Computed values

SiC (P6₃mc), -0.5% biaxial strain in the (0001) plane by DFT (PBEsol) => average electron effective mass 0.41 m_0 [measured: unstrained SiC (alpha, wurtzite, P63mc): electron mass 0.6 m_e (300 K)]
CdHgSTe (Pmm2) by PET-MAD-S 1.6 (machine-learned potential) => volume per atom 30.4 Å^3/atom
Pb3LaTa3O12 (R3m), -1% uniaxial strain along [0001] by DFT (PBEsol) => volume per atom 13.1 Å^3/atom
rhombohedral BiFeO₃, at 10 GPa by LDA+U => net spin moment 0.00 μB per atom [measured: BiFeO3 (perovskite): saturation moment per atom 0.01 μB (in a saturating field, 5 K, weak ferromagnetism of canted antiferromagnet, epitaxial film, SQUID magnetometry)]
LiNbO3-type MnSnO₃ by DFT (r2SCAN) (remark: not the ground state) => maximum atom-resolved spin moment 4.519 μB
NiFe (Fmmm) by DFT (PBEsol) => net spin moment 1.57 μB per atom [measured: Fe0.5Ni0.5 (alloy, Fm-3m): saturation moment per atom 1.56 μB (single crystal, 300 K, disordered, volume magnetization)]
WSSe (P-6m2) by rev-vdW-DF2 (remark: without LO-TO splitting) => highest optical phonon frequency at Γ 420 cm^-1 [measured: WSSe (Janus 2H-type monolayer, P3m1): highest zone-centre phonon 420 cm⁻¹ (monolayer, 298 K, Raman)]
ZrNb₃Si₂C₆ (P3m1) by DFT (PBE) => density of electronic states g(E) within roughly 0.4 eV on either side of the Fermi level 0.292 states/eV per atom
ordered RuCl₁.₅Br₁.₅ (Amm2), +2.4% biaxial strain in the (001) plane, other dimensions held by rVV10 => nearest-neighbor distance averaged over all atoms 2.459 Å, minimum distance from Ru to its nearest neighbors 2.417 Å, longest Ru–X distance (X = first-shell neighbor) 2.529 Å
hcp Ir (P6₃/mmc), at 10 GPa by TPSS (remark: doubtful) => average electron speed at the Fermi level 5.448 10⁵ m/s
ordered SnS₀.₂Se₀.₂Te₀.₆ (I4mm), +3% biaxial strain in the (110) plane by DFT (PBE) => E_strained − E_unstrained 12.95 meV atom⁻¹, direction-averaged in-plane stress σip (positive for tension) 2.033 GPa
K₅Ag₃ (P3m1) by DFT (PBE) (remark: doubtful) => unit-cell edge length c 21.62 Å
VMn (Pm-3m) by DFT (PBE) => density of electronic states g(E) within roughly 0.2 eV on either side of the Fermi level 0.371 states/eV per atom, average electron speed at the Fermi level 4.885 10⁵ m/s
Ga3AlAs4 (P3m1) by DFT (PBEsol) => ρ 4.887 g/cc, nearest-neighbor distance averaged over all atoms 2.451 Å, unit-cell edge length a 3.996 Å, unit-cell edge length c 13.16 Å, average As-site bond length (4 nearest neighbors) 2.454 Å
LaGaO3 (Imma) by hybrid DFT (HSE06) => calculated bandgap energy 4.87 eV [measured: LaGaO3 (Pnma): band gap 4.4 eV]
SnBiSbTe₄, isolated sheet by HSEsol => calculated bandgap energy 0.92 eV
Ba₂NF (P-3m1) by DFT (PBEsol) => average electron effective mass 0.61 m_0
ZrTiO4 (I-4m2), +0.5% uniaxial strain along [110] by rigid-ion Morse (force field) => E_strained − E_unstrained 0.193 meV atom⁻¹, σ (uniaxial, tension positive) 0.964 GPa
2H-GaSb, +2.4% biaxial strain in the (0001) plane by PET-MAD-S 1.6+D3(BJ) (machine-learned potential) => E_strained − E_unstrained 12.08 meV atom⁻¹, direction-averaged in-plane stress σip (positive for tension) 2.723 GPa
Pb2TiSnO6 (I4/m) by hybrid DFT (HSE06) => calculated bandgap energy 3.48 eV
PtRuGeSi (Pm) by PW91 (remark: doubtful) => density of electronic states g(E) within roughly 0.2 eV on either side of the Fermi level 0.133 states/eV per atom
Ga2PN (P-4m2) by DFT (PBE) => ρ 4.797 g/cc, nearest-neighbor distance averaged over all atoms 2.127 Å, unit-cell edge length a 3.566 Å, unit-cell edge length c 5.019 Å, average Ga-site bond length (4 nearest neighbors) 2.187 Å
zinc blende GaAs, +1.5% biaxial strain in the (110) plane, other dimensions held by bond-order (force field) => min. optical phonon freq. at Γ (imag. as negative) 294.2 cm^-1
Ti₂RuCu (P4mm) by PET-OMat-S (machine-learned potential) => elastic tensor component C44 78.77 GPa, ν_VRH 0.323, polycrystalline longitudinal sound velocity 5.612 km/s, transverse elastic wave velocity in the polycrystal 2.869 km/s, Debye temperature derived from elastic moduli 391.5 K